First-principles data

Ti4ZnPbC2 (space group P-6m2) (-2% uniaxial strain along [11-20]) was studied in DFT (PBE), where its strain energy Es equals 4.750 meV per atom and its σ (uniaxial, tension positive) equals -5.110 GPa.

Within LDA (VWN), half-Heusler BiDyPt (+1% biaxial strain in the (001) plane) (remark: doubtful: the cells may be in different spin or electronic states, so their differences needn't come from the stated change) is found to have a mean density of states in a window of roughly ±0.2 eV centred on EF of 5.356 states/eV per atom, an average electron speed at the Fermi level of 0.311 10⁵ m/s, a spin polarisation near the Fermi level of -96.14 % and a maximum spin magnetic moment on a single atom of 4.752 μ_B.

Within MACE-MPA-0 (machine-learned potential), epsilon-NTi₂ (space group P4₂/mnm) (-1.5% uniaxial strain along [100]) is found to have an average volume per atom of 12.2 Å³/atom. Experiment gives unstrained NTi2 (P42/mnm) a volume of 12.37 Å³/atom (diffraction).

Within DFT (PBEsol), Sb2Al3P4As (space group R3m) is found to have a density ρ of 3.526 g/cm^3, an average nearest-neighbor distance ⟨dNN⟩ of 2.429 Å, a unit-cell parameter a of 3.870 Å, a lattice parameter c of 57.01 Å and an average distance from the Sb site to its 4 nearest neighbors of 2.802 Å.

Within SevenNet-l3i5 (machine-learned potential), cubic perovskite CaHfO3 (space group Pm-3m) (at 8 GPa) is found to have an average volume per atom of 13.2 Å³/atom.

Within DFT (PBE), TiNbN2 (space group I41/amd) (remark: doubtful: it includes the strain energy of another functional's geometry) is found to have a heat of formation of -1.35 eV/atom.

Within LDA (VWN), MoS₃TeW (space group P3m1) (+1.5% biaxial strain in the (0001) plane) is found to have a theoretical energy gap of 0.00 eV.

Within DFT (r2SCAN), As₃Ga₂In₄P₃ (space group Cm) (+5.4% shear strain between [001] and [010]) is found to have an average nearest-neighbor distance ⟨dNN⟩ of 2.477 Å, a shortest bond length from Ga to its first coordination sphere of 2.377 Å and a distance from gallium to the furthest atom in its first coordination sphere of 2.487 Å.

Within PET-OMat-S (machine-learned potential), Br₃Cl₃K₂Mo (space group R3m) (-2.25% uniaxial strain along [0001], other dimensions held) is found to have a strain energy Es of 1.116 meV per atom and a σ (uniaxial, tension positive) of -0.527 GPa.

KLiO₆Ta₂ (space group R3) (at 6 GPa) was studied in DFT (PBE), where its unit-cell parameter a equals 5.463 Å, its lattice parameter c equals 13.81 Å, its density ρ equals 7.032 g/cm^3, its average nearest-neighbor distance ⟨dNN⟩ equals 2.011 Å, its shortest bond length from O to its first coordination sphere equals 1.922 Å and its volume change equals -7.116 %.

Pt₄S₂SeTe₅ (space group P3m1) was studied in DFT (r2SCAN), where its mean density of states in a window of roughly ±0.4 eV centred on EF equals 0.473 states/eV per atom.

Al4PSb3 (space group Pmm2) (+2% biaxial strain in the (001) plane, other dimensions held) was studied in DFT (r2SCAN), where its theoretical smallest direct gap equals 0.976 eV.